Simulation summary

1. hexagonal-diamond Ge (space group P63/mmc), uniaxial strain ε = +0.5% along [11-20]: revPBE (remark: without LO-TO splitting) maximum zone-center phonon frequency (no LO-TO splitting) 273 cm-1 [experiment: unstrained Ge (4-layer polytype, P63/mmc): highest zone-centre phonon 299 cm⁻¹ (powder, Raman)]
2. IMnNiSb (space group P3m1), in the FeNiSbI lattice: DFT (LDA) net magnetic moment μ 0.77 Bohr magnetons per atom
3. Ta2Nb3N5 (space group P-6m2), -1.2% biaxial strain in the (0001) plane: SevenNet-l3i5 (machine-learned potential) E(ε) − E(0) 7.710 meV/atom, average of the two in-plane principal stresses (tension taken as positive) -9.572 GPa
4. Ag3Sn (space group P-6m2): DFT (LDA) unit-cell edge length a 3.005 Å, cell length c 9.241 Å, ρ_calc 10.17 g/cm^3, average nearest-neighbour interatomic distance 2.845 Å, shortest Sn nearest-neighbour distance 2.979 Å, largest Sn–ligand distance in the first coordination shell 3.005 Å [experiment: Ag3Sn (Cu3Ti type (oP8), Pmmn): density 9.93 g/cm³]
5. InNaO (space group P4/mmm): DFT-PBEsol V/N 16.5 Å3/atom
6. FeNiPdPt (space group R3m), -2% equibiaxial strain in (10-10): vdW-DF-cx mean density of states in a window of roughly ±0.2 eV centred on EF 1.005 states/eV per atom, average electron speed at the Fermi level 3.392 10⁵ m/s, near-EF spin polarization -42.52 %, maximum local spin moment 2.775 μ_B
7. AlInMgO4 (space group R3m): DFT-PBE electron effective mass m* 0.31 mₑ
8. LiNaS2 (space group P3m1): PBEsol+D3(BJ) (remark: doubtful) orientationally averaged effective hole mass (harmonic average) 0.825 mₑ
9. Br4CdZn (space group P2/m): rev-vdW-DF2 (remark: doubtful) orientationally averaged effective hole mass (harmonic average) 1.176 mₑ
10. BiLi2Na (space group Fm-3m): DFT-PBEsol lowest ω_opt(Γ) (< 0 if imaginary) 130.5 cm-1
11. Ag6GeS8W (space group Pm): DFT-PBE calculated Eg^dir 1.130 eV
12. HfSeTe, isolated sheet: DFT-PBE (remark: doubtful) WF 4.74 eV
13. NaCl-type SeSn: DFT-PBEsol ρ_calc 6.231 g/cm^3, average nearest-neighbour interatomic distance 2.975 Å, unit-cell edge length a 5.951 Å, mean Sn-site bond distance (CN = 6) 2.975 Å [experiment: a = 6.02 Å (halite, 298 K); SeSn (Pnma): density 6.13 g/cm³]
14. VBiCl (space group P3m1): rev-vdW-DF2 net magnetic moment μ 0.39 Bohr magnetons per atom
15. CdS4Zn3 (space group P3m1), +1% equibiaxial strain in (0001): TPSS orientationally averaged effective hole mass (harmonic average) 0.512 mₑ
16. Al3Ga2P3Sb2 (space group R3m): DFT (r2SCAN) V/N 23.7 Å3/atom
17. Al4C5HfZr (space group R3m), uniaxial strain ε = -0.75% along [11-20]: DFT-PBE mean density of states in a window of roughly ±0.4 eV centred on EF 0.155 states/eV per atom, E(ε) − E(0) 0.682 meV/atom, uniaxial stress (tension positive) -2.470 GPa
18. HfSnS2Se2 (space group P3m1): PBE0@PBE calculated Eg^dir 2.833 eV
19. GeSSe (space group P3m1): PBE+D3(BJ) unit-cell edge length a 3.512 Å, cell length c 5.842 Å, ρ_calc 4.888 g/cm^3, average nearest-neighbour interatomic distance 2.480 Å [experiment: GeSSe (α): density 4 g/cm³]
20. β-quartz GeO2: AM05 (remark: doubtful) orientationally averaged effective hole mass (harmonic average) 3.528 mₑ
21. HfNbS4, isolated sheet, under an in-plane biaxial strain of -2%: DFT-PBE mean density of states in a window of roughly ±0.2 eV centred on EF 0.337 states/eV per atom
22. P2TaV (space group Pmm2): DFT-PBE formation energy per atom -0.85 eV/atom
23. IPPd2Sb2 (space group P21): WC mean density of states in a window of roughly ±0.4 eV centred on EF 0.411 states/eV per atom
24. Mo2SSe3 (space group P3m1): PBE+D3(BJ) V/N 19.1 Å3/atom
25. Ba3HfTi2O9 (space group P4/mmm): hybrid DFT (HSE06) calculated Eg^dir 3.256 eV
26. AgInMo2O8 (space group I-4), at 20 GPa: DFT-PBE unit-cell edge length a 4.980 Å, cell length c 10.56 Å, ρ_calc 6.880 g/cm^3, average nearest-neighbour interatomic distance 1.869 Å, shortest O nearest-neighbour distance 1.789 Å, largest O–ligand distance in the first coordination shell 1.790 Å
27. Al2Ga2InSb5 (space group Imm2): DFT-PBEsol (remark: doubtful: the gap is so narrow that the bands may be inverted) electron effective mass m* 0.03 mₑ
28. Ag3Br2I (space group P-3m1): DFT (r2SCAN) V/N 25.7 Å3/atom
29. Co7Ru (space group Amm2): DFT-PBE calculated bandgap energy 0.00 eV
30. Li2O2Pd (space group Immm), uniaxial strain ε = -0.75% along [010]: DFT-PBEsol E(ε) − E(0) 0.328 meV/atom, uniaxial stress (tension positive) -0.982 GPa
31. As2Cd2Sr (space group P-3m1), uniaxial strain ε = +1% along [1-100]: PET-MAD-S 1.6 (machine-learned potential) V/N 26.0 Å3/atom
32. AlGe (space group Cmmm): DFT (LDA) mean density of states in a window of roughly ±0.2 eV centred on EF 0.428 states/eV per atom, average electron speed at the Fermi level 14.00 10⁵ m/s